With r²SCAN, we obtain for hexagonal VCrGeC (P63mc) (without spin polarization) a shear modulus of 108 GPa and a Young's modulus of 277 GPa.

Experimentally, NaMnO2 (C2/m) has an ordered moment of 2.92 μB (for Mn, neutron powder diffraction). Calculations on NaMnO2 (Cmcm) with r²SCAN+rVV10 yield a largest atomic moment of 3.00 μB, a magnetisation of 0.00 T and a lead of parallel spins over the best other order of -168.6 meV per magnetic atom.

Measurements on SeO2 (P42/mbc) find a volume of 14.65 Å³/atom (173 K, diffraction). With r²SCAN+rVV10, we obtain for SeO2 (Ibam) a volume of 15.6 Å³ per atom.

With r²SCAN, we obtain for monoclinic TiMo4As4 (Cm) a density of 7.91 g/cm³, a cohesive energy of 4.76 eV/atom and a states at Fermi level of 0.42 per eV per atom.